Computed values

According to HSEsol, a BaIrO3(10-10) slab (P6_3mc, #186) (4.9-Å-thick slab) has a vacuum work function of 3.19 eV.

According to r2SCAN+SOC, an Y2ScGe2(100) slab (P4/mbm, #127) (7.3-Å-thick slab) has a vacuum work function of 3.08 eV.

According to EV93, a La3RuSn(010) slab (P2_1/m, #11) (7.2-Å-thick slab) has a vacuum work function of 1.91 eV.

At the r2SCAN level, the (10-10) surface of Hf3Rh2PdAl3 (P-62m) (18.5 Å film) shows a vacuum work function of 4.08 eV.

At the PBEsol level, the (101) surface of Pt4NiAg (P4/mmm) (10.7 Å film) shows a vacuum work function of 5.16 eV.

According to PBEsol, the (110) surface of Mg4ScRh5 (P4/mmm) (6.6 Å film) has a vacuum work function of 4.37 eV.

According to r2SCAN, the (10-10) surface of PtPd3Te8 (P-3m1) (7.0 Å film) has a vacuum work function of 4.84 eV.

At the PBEsol level, the (001) surface of In4Bi (C2/m) (5.5 Å film) (remark: doubtful) shows a vacuum work function of 3.89 eV.

At the HISS+SOC level, the (10-10) surface of AuIn (P63/mmc) (7.4 Å film) shows a vacuum work function of 4.00 eV.

According to HSE12, a MgRuNiAl(110) slab (F-43m, #216) (8.4-Å-thick slab) has a vacuum work function of 4.30 eV.

At the HSE06 level, a PdTe(11-20) slab (R3m, #160) (11.0-Å-thick slab) shows a vacuum work function of 5.15 eV.

According to rVV10, a sheet of VSe2 (P63/mmc) (4 layers) (remark: doubtful) has a vacuum work function of 5.45 eV. In experiments on VSe2 (P-3m1), the work function is 5 eV (film, 1 layer, 300 K, synchrotron photoemission).

At the HSE06 level, a TaRuCo2(100) slab (I4/mmm, #139) (3.7-Å-thick slab) (remark: doubtful) shows a vacuum work function of 3.95 eV.

At the BLYP level, a ScHf3Pt2(110) slab (Pmc2_1, #26) (7.9-Å-thick slab) shows a vacuum work function of 3.06 eV.

According to BEEF-vdW, a 2D sheet of TaSn2SSe5 (Cm, #8) (2-layer slab) (remark: doubtful) has a vacuum work function of 5.51 eV.

At the PBEsol level, an AuAg5(10-10) slab (P-62m, #189) (17.1-Å-thick slab) shows a vacuum work function of 4.31 eV.

According to LDA, a ZrNb2N(100) slab (P4/nmm, #129) (9.8-Å-thick slab) has a vacuum work function of 3.07 eV.

At the HSE06 level, a MoPtNi2(100) slab (I4/mmm, #139) (5.6-Å-thick slab) shows a vacuum work function of 4.67 eV.

According to PBEsol, the (010) surface of V7Ru5 (Cmmm) (12.6 Å film) has a vacuum work function of 4.84 eV.

According to r2SCAN, a Ta3MoSi2(110) slab (Fmm2, #42) (6.5-Å-thick slab) has a vacuum work function of 4.12 eV.

At the GAM level, the (0001) surface of Mg7In2 (P-31m) (7.8 Å film) shows a vacuum work function of 3.83 eV.

At the LDA level, a Ni6Ge2Si(10-10) slab (P-62m, #189) (22.2-Å-thick slab) shows a vacuum work function of 4.93 eV.

According to r2SCAN+SOC, a Ti3InN(010) slab (C2/m, #12) (6.2-Å-thick slab) has a vacuum work function of 3.81 eV.

According to PBEsol, a Zr3RhGa5(10-10) slab (P-62m, #189) (11.4-Å-thick slab) has a vacuum work function of 3.63 eV.